With DD-r2SCANH, we obtain for BaYAgTe₃ in Cmcm a calculated largest eigenvalue gap in the neighborhood of the Fermi level of 1.776 eV and a calculated energy gap between occupied and unoccupied states of 1.776 eV.
Calculations on the (010) surface of K2S2O5 in P21/m (6.1 Å film) with LDA (remark: doubtful: it includes the strain energy of another functional's geometry) yield a specific surface energy of 0.33 J m⁻².
With v2-sregTM, we obtain for a neutral Pt vacancy (next to 6 Al, 2 Mo, 2 Nb and 2 Pt) in NbMoPt2Al4 in Pmm2 (32-atom cell) a density of states N(E) averaged over approximately E_F ± 0.4 eV of 0.554 states/eV per atom.
Calculations on BaSrW2O8 in I-4m2 with r2SCAN+rVV10 yield a conduction-band effective mass of 1.03 m0.
With HSE06, we obtain for GeCu₂O₄ in C2/c a calculated largest eigenvalue gap in the neighborhood of the Fermi level of 3.208 eV, a calculated energy gap between occupied and unoccupied states of 3.208 eV and a largest on-site spin moment of 0.763 Bohr magnetons. Measurements on GeCu2O4 (I41/amd) find an ordered moment of 0.89 μB (for Cu, roughly, at 2 K, by neutron diffraction, on a powder).
Calculations on NbV₂(101̄0) in P6₃/mmc (d_slab = 4.4 Å) with HSE06 yield a calculated band gap of 0.00 eV.
With PBEsol, we obtain for La₃MnGa₃Ge₂ in P6̄2m (remark: not the ground state) a B_0 of 73 GPa.
With r2SCAN, we obtain for a neutral vacancy on the Ti sublattice (v_Ti) (site 1 of 2) in Ti₆VMoC₄ in R3m (periodic cell with 24 atoms) a mean outward displacement of first-shell atoms from the defect site of 0.042 Å and a largest displacement of a host atom of 0.112 Å.
With HSE06, we obtain for the (11-20) surface of In3Te2 in R-3m (4.3 Å film) (remark: doubtful) a calculated band gap of 0.30 eV.
Calculations on the (010) surface of Ta3W2C5 in Immm (8.8 Å film) with r2SCAN yield a density of states N(E) averaged over approximately E_F ± 0.2 eV of 0.349 states/eV per atom.
Calculations on Ni at the Mg position (Ni_Mg) in Mg₂C₃ in Pnnm (with 12.5% nickel) with PBEsol+DMFT yield a maximum dynamically screened moment of a d shell in the paramagnetic state of 0.730 Bohr magnetons and a largest equal-time local magnetic moment of any d shell of 1.079 Bohr magnetons.
Calculations on a neutral vacancy on the Sc sublattice (V_Sc) in L12 ScAl₃ in Pm3̄m (periodic cell with 32 atoms) with PBEsol yield a density of states N(E) averaged over approximately E_F ± 0.4 eV of 0.350 states/eV per atom.
With HSE12s, we obtain for GdScO₃ in P2₁/m a magnetic moment per atom of 1.40 μ_B/atom.
With r2SCAN, we obtain for AgInZrTe₃ in P2₁/m a θ_D from elastic constants of 161.7 K.
Calculations on KGdTe₂ in R3̄m with r2SCAN yield a magnetic moment per atom of 1.75 μ_B/atom.
Calculations on Bi₂TeSeS in C2/m with PET-MAD-S 1.6+D3(BJ) (machine-learned potential) yield an arithmetic mean of the Voigt and Reuss shear moduli of 16.17 GPa, an E_Hill of 40.58 GPa, a highest Γ-point phonon frequency of the simulation cell of 201.3 cm⁻¹, an energy of mixing ΔE_mix (reference states: Bi₂Te₂S and Bi₂Se₂S, both in space group C2/m) of -0.375 meV/atom and a Hill-averaged Poisson ratio of 0.255.
Calculations on a neutral Se-on-Pt antisite in 1T-PtSe2 in P-3m1 (27-atom cell) with rev-vdW-DF2 (remark: doubtful) yield a density of states N(E) averaged over approximately E_F ± 0.4 eV of 0.344 states/eV per atom.
With HSE06, we obtain for Ta at the Mo position (Ta_Mo) in MgScMoO₄ in Imma (with 12.5% tantalum) (remark: doubtful: the cells may differ in a second way, such as a distortion that only some of them made, so their differences needn't come from the stated change) a density of states N(E) averaged over approximately E_F ± 0.4 eV of 0.111 states/eV per atom.
With r2SCAN, we obtain for a (110) film of IrCoAl2 (about 10 Å thick, with Ge for the outermost Al) a density of states N(E) averaged over approximately E_F ± 0.2 eV of 0.303 states/eV per atom.
Calculations on a neutral B vacancy (3-fold site) in HfNb2B4 in Immm (35-atom cell, from the pure elements) with HSE06 (remark: doubtful: it includes the strain energy of another functional's geometry) yield an energy of formation of 2.91 eV.
Calculations on monoclinic BaCO3 in P21/m with HSE06 yield a lattice parameter along the a axis of 4.563 Å, a unit-cell parameter b of 5.292 Å and a unit-cell parameter c of 7.005 Å.
With vdW-DF2, we obtain for Eu2Sn2O7 in Fd-3m a density of states N(E) averaged over approximately E_F ± 0.4 eV of 0.551 states/eV per atom, a spin polarization P close to the Fermi level of 99.55 % and a largest on-site spin moment of 5.985 Bohr magnetons.
Calculations on Ta substituting for Bi in rhombohedral BiFeO3 in R3c (1 in 8) with PBEsol+DMFT yield a maximum dynamically screened moment of a d shell in the paramagnetic state of 4.759 Bohr magnetons and a largest equal-time local magnetic moment of any d shell of 4.782 Bohr magnetons.
Calculations on AuNiSb in F4̄3m with MACE-MPA-0 (machine-learned potential) yield a formation enthalpy of -0.10 eV per atom.
Calculations on Sb₂SSeTe in P2₁/m with r2SCAN-L (remark: doubtful: it includes the strain energy of another functional's geometry) yield a formation enthalpy of -0.20 eV per atom.
With r2SCAN, we obtain for Ge at the B position (Ge_B) (site 3 of 5) in GaB₅P₆ in P1 (substitution level 1/10) a ΔE_sub of 2.34 eV.
With sX-LDA, we obtain for ZnAl₄As₄Se(112̄0) in R3m (d_slab = 6.0 Å) (remark: doubtful: it includes the strain energy of another functional's geometry) a specific surface energy of 0.92 J m⁻².
Calculations on Se at the O position (Se_O) (next to 1 Mo) in VMoO₅ in Cm (substitution level 1/20) with rev-vdW-DF2 (remark: doubtful: it includes the strain energy of another functional's geometry) yield a ΔE_sub of 3.54 eV.
With PBEsol, we obtain for a neutral Ti-on-Ru antisite (Ti_Ru) in Ba₂TiRuO₆ in P4/mmm (periodic cell with 40 atoms) a density of states N(E) averaged over approximately E_F ± 0.4 eV of 0.342 states/eV per atom.
With BEEF-vdW, we obtain for Al at the Si position (Al_Si) in HfGe₂Si₃N₈ in R3̄m (substitution level 1/6) (remark: doubtful: it includes the strain energy of another functional's geometry) a ΔE_sub of 0.38 eV.
With SevenNet-l3i5 (machine-learned potential), we obtain for Zn at the Pd position (Zn_Pd) in δ-Pd₂Al₃ (substitution level 1/18) a ΔE_sub of 1.76 eV.
With PBEsol, we obtain for UO₃(100) in P2₁2₁2₁ (d_slab = 10.4 Å) a specific surface energy of 0.70 J m⁻².